Simulation summary

Q: What does HSE06 give for magnesium fluoroborate (Mg(BF4)2) (space group #164)?
A: The theoretical smallest direct band-gap energy Eg,dir is 10.82 eV.

Task: estimate the r2SCAN result for U2Mn2C3 (space group #12).
Answer: magnetic moment per atom 0.0 μ_B/atom

In experiments on HgF2 (Fm-3m), the volume is 14.17 Å³/atom (diffraction).
Q: What does r2SCAN give for mercury(II) fluoride (HgF2) (space group #136)?
A: The volume is 17 Å³ per atom.

Q: What does G₀W₀@r2SCAN give for ferroelectric orthorhombic zirconium oxide?
A: The G0W0 Fermi surface complexity factor for holes is 1.2, the hole mass mh at the G_0W_0 level (min. over directions) is 1.12 mₑ, the G0W0 hole effective mass along the heaviest direction is 6.46 mₑ, the assured hole Fermi-surface complexity factor Nv*K* at the G₀W₀ level is 1.2 and the assured G0W0 hole DOS effective mass is 2.36 mₑ.